Calculated properties

Compound, Space group, Functional, Formation enthalpy [eV per atom], observed
Sr2RhF8, C2/m, DFT (r2SCAN), -3.11, -
6R-TaS2, R3m, r²SCAN+rVV10, -1.20, "TaS2 (P63/mmc): formation enthalpy = -354 kJ/mol (powder, Kubaschewski's thermochemical tables)"
α-gallium germanium telluride, -, r²SCAN+rVV10, -0.28, -
Sr2MgPtO6, R-3, DFT (r2SCAN), -2.11, -
In2Te2S, C2/m, r²SCAN+rVV10, -0.47, -
RbLiZn2O3, P42/mnm, DFT (r2SCAN), -1.69, -
Ag2NiF5, Pbam, r²SCAN+U, -1.63, -
La2B8O15, P2/c, DFT (r2SCAN), -2.90, -
calcium iron arsenide, I4/mmm, DFT (r2SCAN), -0.58, -
HfP2O6F2, P-3m1, r²SCAN+rVV10, -3.01, -
Cr3Pt, Pm-3n, DFT (r2SCAN), -0.15, -
tungsten(IV) selenide, P-6m2, r²SCAN+rVV10, -0.60, WSe2 (P63/mmc): formation enthalpy = -190 kJ/mol (at 298 K)
Co(SO4)F, P-1, r²SCAN+U, -1.54, -
Rb2Hg2PdBr8, C2/m, r²SCAN+rVV10, -0.99, -
CuS2O6F2, P-1, r²SCAN+rVV10, -1.48, -
SrWF6, P-1, r²SCAN+U, -3.30, -
SrV2SiO8, P-3, DFT (r2SCAN), -2.82, -
ZnMnSnF6, P-31c, r²SCAN+U, -2.60, -
Ba4In2Te2Se5, P4/mbm, r²SCAN+rVV10, -1.73, -
HfP2S6, Fdd2, r²SCAN+rVV10, -0.78, -
BiSb3Se6, P21/m, r²SCAN+rVV10, -0.30, -
lanthanum tritelluride, Cmcm, r²SCAN+rVV10, -1.25, -
pyrite-type palladium diarsenide, -, DFT (r2SCAN), -0.34, -
InTa7O19, P-6c2, DFT (r2SCAN), -2.96, -